Calculated properties

crystal  symmetry  method  theoretical band gap [eV]  measured
4H-NbSe2  P-6m2  r²SCAN+rVV10  0.0  band gap 0 eV (a metal, no gap)
Fe2Cs6O5  C2/m  r²SCAN+U+rVV10  2.4  -
SrSc3(BO3)4  R32  r²SCAN  0.0  -
NbCaO4  P-1  r²SCAN  3.5  -
SnGa2MgAs4  I-42m  r²SCAN+rVV10  0.8  -
CuN3  I4_1/amd  r²SCAN+rVV10  1.1  CuN3 (I41/a): band gap 4.17 eV
KSrCO3F  P-6m2  r²SCAN  4.7  optical gap 6.36 eV (single crystal, UV transmission cut-off wavelength)
Ca4Al6O16S  I-4  r²SCAN  5.1  -